Computed values

crystal & space group & case & theory & remark & result & experiment \\
\hline
YS$_{2}$ & C2/m & - & r2SCAN+D3(BJ) & - & ε$_{s}$ 11.0 & - \\
FeCo$_{3}$Pd & Imm2 & - & MACE-MPA-0 (machine-learned potential) & - & bulk modulus 159 GPa & - \\
LaPdSi$_{2}$ & Cmcm & - & HSE12+SOC & - & theoretical bandgap energy 0.00 eV & - \\
CuSi & F$\bar{4}$3m & - & SCAN & - & density of states N(E) averaged over approximately E$_{F}$ ± 0.2 eV 0.590 states/eV per atom; mean Fermi speed 9.201 10⁵ m/s & - \\
MnAl & Pm$\bar{3}$m & +1% (110) biaxial strain, out-of-plane dimension fixed & r2SCAN-L & - & magnetic moment 0.98 μB per atom & - \\
RuNi12Ga3 & P4/mmm & - & MS-PBEl & doubtful: it includes the strain energy of another functional's geometry & formation energy from the elements -0.21 eV atom⁻¹ & - \\
AlGeNO$_{2}$ & Imma & - & SevenNet-l3i5+D3(BJ) (machine-learned potential) & - & lowest zone-centre optic mode frequency (negative when imaginary) -91.11 cm-1 & - \\
S$_{2}$As$_{2}$O$_{9}$ & P2$_{1}$/c & at 1.5 gigapascals & HSE06+D3(BJ) & - & average volume per atom 12.9 Å3/atom & S2As2O9 (P21/c) at ambient pressure: volume 14.13 Å³/atom (diffraction) \\
TaSnS$_{2}$Se$_{2}$ & P$\bar{3}$m1 & - & rVV10 & - & density of states N(E) averaged over approximately E$_{F}$ ± 0.2 eV 0.407 states/eV per atom & - \\
LiBrF$_{6}$ & R$\bar{3}$m & - & DFT-r2SCAN & doubtful & m$_{e}$* 2.26 m₀ & - \\
Y$_{4}$Co$_{2}$Sn$_{5}$ & C2/m & - & SevenNet-0 (machine-learned potential) & - & bulk modulus 73 GPa & - \\
Ir$_{5}$CoNi$_{2}$ & I4/mmm & - & MS2 & - & density of states N(E) averaged over approximately E$_{F}$ ± 0.2 eV 1.163 states/eV per atom; spin polarization near E$_{F}$ 17.66 %; maximum local spin moment 1.736 μB & - \\
Cu$_{2}$Al$_{3}$ & P$\bar{3}$m1 & (10$\bar{1}$0) biaxial strain, ε = +0.8% & EAM (force field) & - & strain energy per atom 0.316 meV atom⁻¹; average in-plane normal stress (+ tensile, − compressive) 0.423 GPa & - \\
Mg2Sn3O8 & C2/m & - & DFT-PBEsol & - & theoretical bandgap energy 2.37 eV & - \\
Ta$_{8}$Ge & I4/mmm & - & DFT-HSE06 & - & theoretical bandgap energy 0.00 eV & - \\
LaCu$_{4}$Sn$_{2}$ & I4/mcm & - & DFT-PBEsol & - & density of states N(E) averaged over approximately E$_{F}$ ± 0.4 eV 0.291 states/eV per atom; VRH shear modulus G 40.56 GPa; isotropic Young's modulus in the Voigt–Reuss–Hill (VRH) scheme 107.7 GPa; elastic tensor component C$_{11}$ 165.9 GPa; elastic tensor component C$_{12}$ 69.86 GPa; elastic tensor component C$_{13}$ 59.14 GPa & - \\